{"compound": "ErBiW2O9", "space_group": "Pnma", "method": "rev-vdW-DF2", "volume [Å³ per atom]": 13.7, "lab value": "volume 13.79 Å³/atom (293 K, diffraction)"}
{"compound": "EuO", "space_group": "Fm-3m", "method": "RPBE", "net spin moment [μ_B/atom]": 3.50, "lab value": "saturation moment per atom 3.4 μB (ground state)"}
{"compound": "TlPbI3", "space_group": "Cmcm", "system": "on the r2SCAN+rVV10 structure", "method": "r2SCAN0", "calculated minimum direct band gap [eV]": 3.69, "lab value": "band gap 2.25 eV (single crystal)"}
{"compound": "TiP-type molybdenum monocarbide", "method": "vdW-DF-cx", "lattice parameter a [Å]": 2.994, "lattice parameter c [Å]": 10.656, "lab value": "a = 2.932, c = 10.97 Å (γ′, hexagonal, x-ray diffraction)"}
{"compound": "orthorhombic gadolinium orthoferrite", "method": "PBE, under hydrostatic pressure", "bulk elastic modulus [GPa]": 165, "lab value": "bulk modulus 182.9 GPa (orthorhombic perovskite, single crystal, high-pressure single-crystal X-ray diffraction)"}
{"compound": "B2 RuSc", "method": "vdW-DF2", "volume [Å³ per atom]": 17.6, "lab value": "volume 16.43 Å³/atom (diffraction)"}
{"compound": "AlTa2C MAX phase", "method": "PBE", "effective isotropic shear modulus μ [GPa]": 124, "isotropic modulus of elasticity E [GPa]": 306, "aggregate Poisson's ratio": 0.238, "single-crystal elastic constant C11 [GPa]": 341, "single-crystal elastic constant C12 [GPa]": 116, "single-crystal elastic constant C13 [GPa]": 128, "lab value": "shear modulus 121 GPa (211 MAX phase), Young's modulus 292 GPa (polycrystal, experiment), Poisson's ratio 0.2 (211 MAX phase)"}
{"compound": "monoclinic Sn4Ni3", "space_group": "No. 12", "method": "r2SCAN+D4", "formation energy [eV/atom]": -0.20, "lab value": "formation enthalpy -168 kJ/mol"}
{"compound": "monoclinic SnBa2CsS4Cl", "space_group": "No. 14", "method": "PBE", "formation energy [eV/atom]": -1.59}
{"compound": "NdB4", "space_group": "P4/mbm", "method": "PBE", "volume [Å³ per atom]": 10.8, "lab value": "volume 10.56 Å³/atom (diffraction)"}
{"compound": "monoclinic tungsten dioxide", "method": "BEEF-vdW", "spin moment per W atom [Bohr magnetons]": 0.00}
{"compound": "α-rhodium(III) oxide", "method": "optB88-vdW", "calculated minimum direct band gap [eV]": 0.88, "lab value": "Rh2O3 (III, Pbca): band gap 1.2 eV"}
{"compound": "rhombohedral indium hydroxide (In(OH)3)", "space_group": "No. 148", "system": "r2SCAN-optimized structure", "method": "LC-ωPBE", "calculated band gap [eV]": 10.22, "lab value": "In(OH)3 (cubic, Im-3): band gap 4.99 eV (powder, UV-vis diffuse reflectance)"}
{"compound": "β-triniobium octabromide", "method": "BLYP", "remark": "it relaxed far from the starting structure; in its own antiferromagnetic order", "net spin moment [μ_B/atom]": 0.00}
{"compound": "orthorhombic barium sulfate (BaSO4)", "space_group": "No. 62", "method": "LAK", "volume [Å³ per atom]": 14.7, "lab value": "volume 14.44 Å³/atom (293 K, diffraction)"}
{"compound": "B11 AuTi", "space_group": "No. 129", "method": "HSE06", "lattice parameter a [Å]": 3.289, "lattice parameter c [Å]": 6.178, "lab value": "a = 3.335, c = 6.028 Å"}
{"compound": "TaNi3", "space_group": "P21/m", "method": "vdW-DF3-opt2", "spin moment per Ni atom [Bohr magnetons]": 0.00}
{"compound": "monoclinic Ba6SbB3S12", "space_group": "No. 14", "method": "PBE+D3", "formation energy [eV/atom]": -1.49}
{"compound": "monoclinic CASN (CaAlSiN3)", "space_group": "No. 9", "method": "PBE", "formation energy [eV/atom]": -1.29}
{"compound": "SrMgF4", "space_group": "P21", "method": "vdW-DF3-opt2", "lattice parameter a [Å]": 7.492, "lattice constant b [Å]": 16.942, "lattice parameter c [Å]": 7.805, "unit cell parameter beta [deg]": 104.96}
{"compound": "UN", "space_group": "Fm-3m", "method": "r2SCAN", "spin moment per U atom [Bohr magnetons]": 1.55, "lab value": "ordered moment 0.75 μB (NaCl type, for U, 0 K, neutron diffraction)"}
{"compound": "pyrite-type manganese disulfide", "method": "r2SCAN0", "remark": "in its own antiferromagnetic order", "net spin moment [μ_B/atom]": 0.00}
{"compound": "tetragonal zinc bromide (ZnBr2)", "space_group": "No. 142", "method": "PBE0", "remark": "it relaxed far from the starting structure", "lattice parameter a [Å]": 12.664, "lattice parameter c [Å]": 21.322, "lab value": "a = 11.434, c = 21.8 Å"}
{"compound": "tetragonal thorium oxysulfide (ThOS)", "space_group": "No. 129", "method": "vdW-DF-cx", "lattice parameter a [Å]": 3.948, "lattice parameter c [Å]": 6.727, "lab value": "a = 3.95, c = 6.74 Å"}